DFT (PBEsol) run on In2Ga2Sb3As (R3m) finished: formation energy from the elements = -0.1 eV/atom
MACE-MPA-0 (machine-learned potential) run on HgMg2O3 (C2/m) finished: formation energy from the elements = -1.8 eV/atom
DFT (PBEsol) run on CoPt6Fe5 (Cmmm) finished: formation energy from the elements = -0.2 eV/atom
revTPSS run on chalcopyrite InAuS2 (remark: doubtful: it includes the strain energy of another functional's geometry) finished: formation energy from the elements = -0.2 eV/atom
DFT (PBEsol) run on Al2Co4NiCr (R-3m) finished: formation energy from the elements = -0.2 eV/atom
HSE06+D3(BJ) run on SiCP2 (Pmn2_1) (remark: doubtful: it includes the strain energy of another functional's geometry) finished: formation energy from the elements = 0.4 eV/atom
DFT (PBEsol) run on KCuSe (P4/nmm) finished: formation energy from the elements = -0.6 eV/atom
RPA@r²SCAN run on InSb finished: formation energy from the elements = -0.2 eV/atom; vs experiment: formation enthalpy -34.1 kJ/mol (298 K, tin solution calorimetry)
HSE06 hybrid DFT run on CuCo5P (P4/mmm) (remark: doubtful: it includes the strain energy of another functional's geometry) finished: formation energy from the elements = -0.1 eV/atom
DFT (PBEsol) run on IrAl (P213) finished: formation energy from the elements = -0.8 eV/atom; vs experiment: IrAl (Pm-3m): formation enthalpy -0.9613 eV/atom (powder, direct synthesis calorimetry)
RPA@r²SCAN run on RuBC (P2_1/m) finished: formation energy from the elements = 0.4 eV/atom
MS0 run on Ga2Co2Ca (I4/mmm) finished: formation energy from the elements = -0.2 eV/atom